DFT results

We ran r²SCAN on Co3Ti3Ge2Si (P-62m) and found that its density of electronic states g(E) within roughly 0.2 eV on either side of the Fermi level is 0.637 states/eV per atom, its spin polarisation of the electronic states near the Fermi level is 14.37 % and its highest spin magnetic moment among all atomic sites is 0.389 μ_B.

When Pb2KBr5 (I4/mcm) is calculated with GGA-PBEsol, the elastic constant C13 is 10.61 GPa, the elastic constant C33 is 21.61 GPa, the elastic constant C44 is 8.88 GPa, the Voigt-Reuss-Hill Poisson ratio ν_VRH is 0.263, the longitudinal sound velocity vl (polycrystalline) is 2.420 km s⁻¹ and the transverse sound velocity vt of the polycrystalline aggregate is 1.372 km s⁻¹.

Measurements on NiMg2 (P6222) find a volume of 17.17 Å³/atom (diffraction). When hexagonal NiMg2 (P6222) is calculated with SevenNet-0 (machine-learned potential), the mean atomic volume is 17 A^3/atom.

We ran GFN1-xTB (tight binding) on ordered Mo0.75W0.25Se2 (Imm2) and found that its directionally averaged hole effective mass (harmonic mean) is 0.982 m_e.

When NbHf2Mg (Pmm2) is calculated with GGA-PBE, the lowest q = 0 optical phonon frequency ν_opt (minus sign if imaginary) is 30.23 1/cm.

We ran GGA-PBE on NaAsF6 (Fm-3m) and found that its calculated minimum direct band gap is 5.108 eV.

We ran GGA-PBEsol on Nb4CP3 (Pmmm) (under 20 GPa pressure) and found that its unit cell dimension a is 3.303 Å, its unit-cell edge length b is 4.767 Å, its c-axis lattice parameter is 6.876 Å, its ρ is 7.310 g/cc, its ⟨dNN⟩ is 2.305 Å and its smallest first-neighbour distance of carbon is 2.183 Å.

When Ni2CoMn (Pmmm) ((001) biaxial strain, ε = -0.8%) is calculated with SevenNet-0 (machine-learned potential) (remark: not the ground state), the strain energy Es is 1.072 meV atom⁻¹ and the ⟨σ∥⟩ (tension positive) is -1.922 GPa.

When AuBr (Fm-3m) is calculated with DFT-LDA, the density of electronic states g(E) within roughly 0.2 eV on either side of the Fermi level is 0.456 states/eV per atom and the mean magnitude of the group velocity on the Fermi surface is 4.710 10⁵ m/s.

As measured, unstrained SnS0.25Se0.75 (alloy, Pnma) has a band gap of 0.94 eV (300 K). When ordered SnS0.25Se0.75 (Pm) (+1% [001] uniaxial strain) is calculated with HSEsol, the calculated band gap Eg is 1.1 eV.

We ran PBE+D3(BJ) on WMo3S8 (Imm2) (+1.8% shear strain between [100] and [001]) (remark: doubtful) and found that its effective mass of electrons is 0.58 m_e.

When ReRu3 (P63/mmc) (+2.25% biaxial strain in the (10-10) plane) is calculated with GGA-PBEsol, the calculated band gap Eg is 0.0 eV.